Computed values

1. WTaSe2Te2 (P3m1): rev-vdW-DF2 lattice constant a 3.490 Å, lattice constant c 13.47 Å, density 9.093 g/cm³, mean distance to the nearest neighbour 2.644 Å, shortest distance from Se to its first shell of neighbours 2.575 Å, longest distance from Se to its first shell of neighbours 2.593 Å
2. ScIn3O6 (R3), -1% uniaxial strain along [0001]: DFT (PBEsol) lattice constant a 5.478 Å, lattice constant c 14.36 Å, density 6.479 g/cm³, mean distance to the nearest neighbour 2.103 Å, shortest distance from In to its first shell of neighbours 2.125 Å, longest distance from In to its first shell of neighbours 2.271 Å
3. SnSi4C5 (P3m1, no. 156): DFT (PBEsol) lattice constant a 3.176 Å, lattice constant c 13.06 Å, density 4.239 g/cm³, mean distance to the nearest neighbour 1.901 Å, shortest distance from Si to its first shell of neighbours 1.843 Å, longest distance from Si to its first shell of neighbours 1.933 Å
4. Mg4CuSe5 (I4/mmm, no. 139), (001) plane strained biaxially by -0.75%: DFT (PBEsol) lattice constant a 3.774 Å, lattice constant c 27.00 Å, density 4.798 g/cm³, mean distance to the nearest neighbour 2.638 Å, shortest distance from Cu to its first shell of neighbours 2.588 Å, longest distance from Cu to its first shell of neighbours 2.669 Å
5. Eu2CdB6O12 (R-3, no. 148): PBE+U lattice constant a 7.041 Å, lattice constant c 17.60 Å
6. HfCoIr2Si4 (Pm), +1.5% biaxial strain in the (001) plane: DFT (PBEsol) lattice constant a 5.573 Å, lattice constant b 3.727 Å, lattice constant c 5.666 Å, density 10.57 g/cm³, mean distance to the nearest neighbour 2.364 Å, shortest distance from Co to its first shell of neighbours 2.230 Å
7. HfZrO4 (Pmmn, no. 59), at a pressure of 8 GPa: DFT (PBEsol) lattice constant a 3.534 Å, lattice constant b 3.534 Å, lattice constant c 10.13 Å, density 8.761 g/cm³, mean distance to the nearest neighbour 2.065 Å
8. MgZnO2 (Pm, no. 6), (010) plane strained biaxially by +2%: DFT (PBEsol) lattice constant a 5.746 Å, lattice constant b 3.203 Å, lattice constant c 10.51 Å, density 4.177 g/cm³, mean distance to the nearest neighbour 1.982 Å, shortest distance from Zn to its first shell of neighbours 1.981 Å
9. CdIn2S4 (Fd-3m): DFT (PBEsol) lattice constant a 10.84 Å, density 4.912 g/cm³, mean distance to the nearest neighbour 2.546 Å [expt.: a = 10.797 Å, density 4.85 g/cm³ (cadmoindite, given as specific gravity)]
10. HfTiSe4 (P-4m2): DFT (PBE) lattice constant a 4.542 Å, lattice constant c 6.622 Å, density 6.591 g/cm³, mean distance to the nearest neighbour 2.627 Å
11. Pb3C2Ge (P3m1, no. 156), at a pressure of 6 GPa: DFT (PBEsol) lattice constant a 3.593 Å, lattice constant c 21.76 Å, density 9.804 g/cm³, mean distance to the nearest neighbour 2.375 Å, mean distance from the Pb site to its first shell of neighbours 2.361 Å
12. AlGaV2Se8 (C2, no. 5), (001) plane strained biaxially by -0.75%: DFT (PBEsol) lattice constant a 7.651 Å, lattice constant b 10.08 Å, lattice constant c 7.749 Å, density 4.616 g/cm³, mean distance to the nearest neighbour 2.299 Å, shortest distance from Se to its first shell of neighbours 2.275 Å
13. MgLaLuO4 (I4mm, no. 107), at a pressure of 12 GPa: DFT (r2SCAN) lattice constant a 3.724 Å, lattice constant c 11.85 Å, density 8.127 g/cm³, mean distance to the nearest neighbour 2.023 Å, shortest distance from O to its first shell of neighbours 1.863 Å, longest distance from O to its first shell of neighbours 2.230 Å
14. InAlN2 (R3m, no. 160): DFT (PBE) lattice constant a 3.332 Å, lattice constant c 33.13 Å, density 5.311 g/cm³, mean distance to the nearest neighbour 1.987 Å, shortest distance from Al to its first shell of neighbours 1.870 Å, longest distance from Al to its first shell of neighbours 2.011 Å
15. Ni3Cu4 (I4/mmm, no. 139), at a pressure of 4 GPa: DFT (PBEsol) lattice constant a 2.470 Å, lattice constant c 24.47 Å, density 9.570 g/cm³, mean distance to the nearest neighbour 2.449 Å, shortest distance from Cu to its first shell of neighbours 2.461 Å, longest distance from Cu to its first shell of neighbours 2.507 Å
16. Zn10SSe8Te (Cm), -3% biaxial strain in the (001) plane: DFT (PBEsol) lattice constant a 27.60 Å, lattice constant b 3.885 Å, lattice constant c 8.203 Å, density 5.509 g/cm³, mean distance to the nearest neighbour 2.396 Å, shortest distance from Te to its first shell of neighbours 2.534 Å
17. MgMnFeO4 (Pmn21, no. 31): PBE+U lattice constant a 10.33 Å, lattice constant b 5.268 Å, lattice constant c 5.760 Å
18. Pb2SnHg2S5 (R3m): DFT (PBEsol) lattice constant a 4.059 Å, lattice constant c 48.43 Å, density 7.890 g/cm³, mean distance to the nearest neighbour 2.815 Å
19. EuZn2Ge2 (P4/nmm), +1.5% biaxial strain in the (110) plane: DFT (PBEsol) lattice constant a 4.271 Å, lattice constant c 10.56 Å, density 7.379 g/cm³, mean distance to the nearest neighbour 2.643 Å, shortest distance from Eu to its first shell of neighbours 3.216 Å, longest distance from Eu to its first shell of neighbours 3.397 Å [expt.: unstrained EuZn2Ge2 (P4/nmm): a = 4.309, c = 10.793 Å (single crystal, single-crystal X-ray diffraction)]
20. Mo3ReS8 (Pm, no. 6): PBE+D3(BJ) lattice constant a 5.464 Å, lattice constant b 3.138 Å, lattice constant c 12.12 Å, density 5.906 g/cm³, mean distance to the nearest neighbour 2.391 Å, β of the conventional cell 98.62 °
21. Ge2BiSb3Te8 (Cm, no. 8), at a pressure of 1.5 GPa: DFT (PBE) lattice constant a 26.42 Å, lattice constant b 4.246 Å, lattice constant c 7.477 Å, density 6.927 g/cm³, mean distance to the nearest neighbour 2.975 Å, shortest distance from Bi to its first shell of neighbours 3.049 Å
22. MgCd3S4 (R3m, no. 160), uniaxial [0001] strain of +2.4%: DFT (PBEsol) lattice constant a 4.066 Å, lattice constant c 40.99 Å, density 4.159 g/cm³, mean distance to the nearest neighbour 2.504 Å, shortest distance from Mg to its first shell of neighbours 2.464 Å, longest distance from Mg to its first shell of neighbours 2.475 Å
23. monoclinic Fe3Se4, spin-restricted: DFT (PBE) lattice constant a 11.76 Å, lattice constant b 3.539 Å, lattice constant c 6.049 Å, density 7.274 g/cm³, mean distance to the nearest neighbour 2.376 Å [expt.: Fe3Se4 (C2/m): b = 3.53 Å (diffraction, on the paper's own axes); Fe3Se4 (monoclinic, pseudo NiAs type, C2/m): density 6.52 g/cm³ (powder, 293 K, X-ray density from cell, neutron diffraction)]
24. Au3In3N2Sb2 (P4mm), at 2 GPa: DFT (PBEsol) lattice constant a 4.281 Å, lattice constant c 10.67 Å, density 10.25 g/cm³, mean distance to the nearest neighbour 2.369 Å, shortest distance from Sb to its first shell of neighbours 3.027 Å, longest distance from Sb to its first shell of neighbours 3.784 Å
25. Hf2GeSiO8 (Pm, no. 6): DFT (PBEsol) lattice constant a 4.525 Å, lattice constant b 3.024 Å, lattice constant c 9.182 Å, density 7.739 g/cm³, mean distance to the nearest neighbour 1.900 Å, β of the conventional cell 90.49 °
26. Hf2AuCuSi4 (P-4m2, no. 115), (110) plane strained biaxially by +0.8%: DFT (PBEsol) lattice constant a 3.718 Å, lattice constant c 9.106 Å, density 9.627 g/cm³, mean distance to the nearest neighbour 2.606 Å, shortest distance from Hf to its first shell of neighbours 2.715 Å, longest distance from Hf to its first shell of neighbours 3.097 Å
27. SC16 GaAs: DFT (LDA) lattice constant a 6.889 Å, density 5.876 g/cm³, mean distance to the nearest neighbour 2.417 Å, shortest distance from As to its first shell of neighbours 2.417 Å, longest distance from As to its first shell of neighbours 2.483 Å [expt.: GaAs (F-43m): density 5.3165 g/cm³ (300 K)]
28. Sr2F3Cl (R3m, no. 160), at a pressure of 2 GPa: DFT (PBE) lattice constant a 4.127 Å, lattice constant c 24.18 Å, density 3.739 g/cm³, mean distance to the nearest neighbour 2.509 Å, mean distance from the Sr site to its first shell of neighbours 2.509 Å
29. Cs2PdAuF6 (Fm-3m, no. 225): DFT (PBE) lattice constant a 9.005 Å, density 6.214 g/cm³, mean distance to the nearest neighbour 2.362 Å
30. WMo3S6Se2 (Cm, no. 8), at a pressure of 4 GPa: r2SCAN+D3(BJ) lattice constant a 24.60 Å, lattice constant b 3.168 Å, lattice constant c 5.483 Å, density 6.544 g/cm³, mean distance to the nearest neighbour 2.407 Å, shortest distance from Se to its first shell of neighbours 2.505 Å
31. SnMgTe2 (R-3m, no. 166), at a pressure of 3 GPa: DFT (PBEsol) lattice constant a 4.263 Å, lattice constant c 20.72 Å, density 6.083 g/cm³, mean distance to the nearest neighbour 2.967 Å
32. SbNbO4 (Cmmm, no. 65), at a pressure of 8 GPa: DFT (PBEsol) lattice constant a 6.917 Å, lattice constant b 6.980 Å, lattice constant c 3.151 Å, density 6.084 g/cm³, mean distance to the nearest neighbour 2.006 Å, shortest distance from Nb to its first shell of neighbours 1.928 Å [expt.: SbNbO4 (stibiocolumbite, Pna21) at ambient pressure: density 5.728 g/cm³ (calculated from X-ray cell)]